PBEsol run on GaAlAsSb (Pmm2) (remark: doubtful: the gap is so narrow that the bands may be crossed or inverted) finished: calculated bandgap energy = 0.11 eV
PET-OMat-S (machine-learned potential) run on Mn2ZrWO8 (Amm2) finished: lowest optical-branch frequency at the BZ center (negative for an imaginary mode) = -167.9 cm^-1
PBE run on trigonal Hf4CNS2 (P-31m, #162) finished: E_f = -1.46 eV per atom
PBEsol run on monoclinic CrTi2N3 (C2/m, #12) finished: bulk elastic modulus = 295 GPa
PBEsol run on cubic niobium disulfide (NbS2) (Pa-3, #205), under an applied pressure of 8 GPa finished: electronic density of states near the Fermi level (within about 0.4 eV) = 0.846 states/eV per atom
PBEsol run on tetragonal RhCo2 (I4/mcm, #140) finished: calculated bandgap energy = 0.00 eV
r2SCAN run on monoclinic MgS2 (C2/m, #12) finished: volume per atom = 20.4 Å³/atom
PBEsol run on 3R-silver indium oxide, +1% isotropic strain within the (0001) plane finished: ε_⊥ (normal to the (0001) plane) = -0.572 %
PBE run on rhombohedral B2AlN3 (R3, #146) finished: lowest optical-branch frequency at the BZ center (negative for an imaginary mode) = 256.0 cm^-1, one-third of the trace of the high-frequency dielectric tensor = 4.766, mean long-wavelength refractive index = 2.183, birefringence Δn (n_e − n_o) = 0.018
r2SCAN run on tetragonal ordered Ge0.25Si0.75 (P-4m2, #115) finished: volume per atom = 20.7 Å³/atom
PBEsol run on trigonal ordered In0.5Al0.5P (P3m1, #156), +1% uniaxial strain parallel to [1-100] finished: mean strain normal to the load axis = -0.270 %
r2SCAN run on cubic VFeRu2 (Fm-3m, #225), at the lattice parameters of Ru2FeSn finished: magnetic moment = 1.18 μ_B/atom
rSCAN run on hexagonal tantalum arsenide (TaAs) (P-6m2, #187), +3% isotropic strain within the (0001) plane finished: electronic density of states near the Fermi level (within about 0.2 eV) = 0.162 states/eV per atom, ⟨v_F⟩ = 3.891 10⁵ m/s, energy relative to the unstrained structure = 24.48 meV/atom, average of the two in-plane principal stresses (tension taken as positive) = 7.260 GPa
r2SCAN run on Ru2Rh (Cmcm) finished: volume per atom = 13.6 Å³/atom
PBE run on trigonal Sn2GeSeTe2 (P3m1, #156) finished: volume per atom = 29.9 Å³/atom
r2SCAN run on orthorhombic TaBiSr2O6 (Amm2, #38) finished: calculated min. direct gap = 1.831 eV
GFN1-xTB (tight binding) run on face-centered cubic titanium finished: bulk elastic modulus = 153 GPa; vs experiment: Ti (hcp alpha phase, P63/mmc): bulk modulus = 114 GPa (compression experiment)
PBEsol run on rhombohedral Zr3CN (R3c, #161), +3% (0001) biaxial strain, out-of-plane dimension fixed finished: average nearest-neighbor distance = 2.308 Å, smallest first-neighbour distance of zirconium = 2.301 Å, longest center-to-vertex distance in the Zr coordination polyhedron = 2.354 Å
PBE run on trigonal PbSi3C4 (P3m1, #156), +0.75% uniaxial strain parallel to [11-20] finished: a-axis lattice constant = 3.247 Å, c-axis lattice parameter = 10.80 Å, mass per unit volume = 5.688 g/cm³, average nearest-neighbor distance = 1.925 Å, smallest first-neighbour distance of lead = 2.151 Å, longest center-to-vertex distance in the Pb coordination polyhedron = 2.321 Å
MACE-MPA-0+D3(BJ) (machine-learned potential) run on tetragonal NaLiO (I4/mmm, #139) finished: lowest optical-branch frequency at the BZ center (negative for an imaginary mode) = -123.0 cm^-1
PBE run on hexagonal ordered Pt2Ge0.5Si0.5 (P-6m2, #187) (remark: doubtful: it includes the strain energy of another functional's geometry) finished: E_f = -0.31 eV per atom
PBE+rVV10L run on Sc3GaC (Pm-3m) finished: longitudinal sound speed in the polycrystalline material = 7.402 km s⁻¹, polycrystalline transverse sound velocity = 4.674 km s⁻¹, Debye temperature derived from elastic moduli = 585.9 K
PBEsol run on tetragonal ordered Mo0.5W0.5O3 (P4mm, #99), +1.2% isotropic strain within the (110) plane finished: volume per atom = 14.2 Å³/atom
r2SCAN run on trigonal aluminum antimonate (AlSbO4) (P3_121, #152) finished: E_f = -2.11 eV per atom
r2SCAN run on rhombohedral tribarium tungstate (Ba3WO6) (R-3, #148), +0.8% isotropic strain within the (0001) plane (remark: doubtful) finished: hole effective mass (harmonic mean over directions) = 4.159 m_0
PBE run on AuAgGa6 (R-3m) finished: electronic density of states near the Fermi level (within about 0.2 eV) = 0.356 states/eV per atom
PBEsol run on orthorhombic VTi2WSe8 (Cmm2, #35) finished: calculated bandgap energy = 0.00 eV
LDA run on orthorhombic ordered Sn0.5Ge0.5O2 (Cmmm, #65) finished: volume per atom = 10.4 Å³/atom
TPSS run on trigonal ordered Cd0.5Zn0.5Te (P3m1, #156) finished: volume per atom = 32.5 Å³/atom
PBEsol run on gamma-dicalcium silicate, +2% (100) biaxial strain, out-of-plane dimension fixed finished: hole effective mass (harmonic mean over directions) = 3.785 m_0, energy relative to the unstrained structure = 7.187 meV/atom, average of the two in-plane principal stresses (tension taken as positive) = 4.391 GPa
GFN1-xTB (tight binding) run on trigonal AlB5N6 (P3m1, #156), -2% uniaxial strain parallel to [1-100] finished: volume per atom = 6.7 Å³/atom
LDA run on monoclinic Cr3Ti3S (Cm, #8) finished: smallest first-neighbour distance of titanium = 2.366 Å, longest center-to-vertex distance in the Ti coordination polyhedron = 3.072 Å